DFT results

In experiments on Ta2NiS5 (Cmcm), the optical gap is 0.27 eV (for direct transitions, at an unstated temperature, by infrared spectroscopy, on a single crystal). orthorhombic Ta₂NiS₅ (Cmcm) (based on the r²SCAN-rVV10 crystal structure) was studied in HISS, where its theoretical band-gap energy equals 0.65 eV. Within HLE17, orthorhombic Rb₂AgVS₄ (Fddd) (based on the r²SCAN-rVV10 crystal structure) is found to have a theoretical band-gap energy of 1.51 eV. Measurements on LiF (Fm-3m) find a band gap of 14.0 eV. Within B3LYP, LiF (Fm-3m) is found to have a theoretical band-gap energy of 11.73 eV. Within LC-ωPBE, orthorhombic Pb₄V₂O₄(Se₂O₅)(SeO₃)₄ (Fdd2) (structure relaxed at the r²SCAN level) is found to have a theoretical band-gap energy of 8.86 eV. In experiments on CuGaSe2 (I-42d), the band gap is 1.68 eV (bulk). Within DD-RSH-CAM with spin-orbit coupling, chalcopyrite CuGaSe₂ (I4̄2d) (structure relaxed at the r²SCAN level) is found to have a theoretical band-gap energy of 1.80 eV. When ThOS (P4/nmm) is measured, the band gap is 2.22 eV (single crystal, single-crystal optical absorption). Within hybrid DFT (HSE06), tetragonal ThOS (P4/nmm) (structure relaxed at the r²SCAN level) is found to have a theoretical band-gap energy of 2.06 eV. When Sm2Ti2O5S2 (I4/mmm) is measured, the band gap is 2.1 eV. Within DFT (LDA), Sm2Ti2O5S2 (I4/mmm) (remark: 4f levels left out) is found to have a theoretical band-gap energy of 0.61 eV. Experimentally, Ba8Sn4S15 (Pca21) has a band gap of 2.31 eV (orthorhombic). Within PBE0, orthorhombic Ba₈Sn₄S₁₅ (Pca2₁) (based on the r²SCAN-rVV10 crystal structure) is found to have a theoretical band-gap energy of 3.53 eV.